At the r²SCAN level, monoclinic Y4Te3SeS3 (C2) shows a volume per atom of 28.5 A^3/atom.

At the MACE-MPA-0 (machine-learned potential) level, tetragonal AlSrN (P4/nmm) shows a volume per atom of 18.8 A^3/atom.

At the PET-OMat-S (machine-learned potential) level, MnPb (P213) shows a volume per atom of 21.4 A^3/atom.

According to r²SCAN, ilmenite lithium niobate (biaxially strained by -0.5% in the (0001) plane) has a volume per atom of 11.0 A^3/atom. Experimentally, unstrained LiNbO3 (R-3) has a volume of 11.26 Å³/atom (diffraction).